{"formula": "beta1-Cu₃Al", "sg": "Fm3̄m, cubic", "case": "Ti at infinite dilution", "xc": "r2SCAN", "heat of solution of titanium on the aluminum sublattice [eV]": 0.25, "enthalpy of solution of Ti substituting for Al at the solubility limit [eV]": 0.87, "volume change per Ti atom substituting for Al [Å³]": 2.5}
{"formula": "CoBe3Zn2", "sg": "R-3m", "xc": "r2SCAN", "modulus of rigidity (G) [GPa]": 106, "Young's modulus [GPa]": 255}
{"formula": "rhombohedral lithium antimonate", "sg": "R3̄, rhombohedral", "xc": "r²SCAN+rVV10", "volume per atom [Å^3/atom]": 11.1, "measured": "LiSbO3 (Pnna): volume 10.78 Å³/atom (diffraction)"}
{"formula": "ilmenite CdSnO3", "sg": "R-3", "xc": "HSE06", "calculated lowest direct bandgap [eV]": 2.86, "calculated fundamental gap including spin–orbit effects [eV]": 2.78, "measured": "band gap 3.07 eV (ilmenite)"}
{"formula": "half-Heusler YPdSb", "sg": "F-43m", "xc": "HSE06", "calculated lowest direct bandgap [eV]": 1.33, "calculated fundamental gap including spin–orbit effects [eV]": 0.33}
{"formula": "NiPt2", "sg": "P-3m1", "xc": "PBEsol", "modulus of rigidity (G) [GPa]": 96, "Young's modulus [GPa]": 258}
{"formula": "Y2Te2S", "sg": "R-3m", "xc": "r2SCAN", "volume per atom [Å^3/atom]": 31.6}
{"formula": "hexagonal MoIrB", "sg": "P6₃mc, hexagonal", "xc": "r2SCAN", "modulus of rigidity (G) [GPa]": 144, "Young's modulus [GPa]": 374}
{"formula": "rhombohedral lanthanum molybdenum sulfide", "sg": "R3̄, rhombohedral", "xc": "r2SCAN", "modulus of rigidity (G) [GPa]": 46, "Young's modulus [GPa]": 117}
{"formula": "tetragonal BaMgSi", "sg": "P4/nmm, tetragonal", "xc": "optB86b-vdW", "net spin moment [μB/atom]": 0.00}
{"formula": "monoclinic Mn₂Sc₃AlO₈ (001) surface", "sg": "P2₁/m, monoclinic", "xc": "r²SCAN+U", "ionization potential (IP) [eV]": 4.61}
{"formula": "La3NiAlS7", "sg": "P63", "case": "(10-10) surface", "xc": "r2SCAN", "remark": "on (10−10), C next to La and Ni, H to S", "final-state energy for CH₄ dissociation onto adjacent sites (r2SCAN) [eV]": 0.86}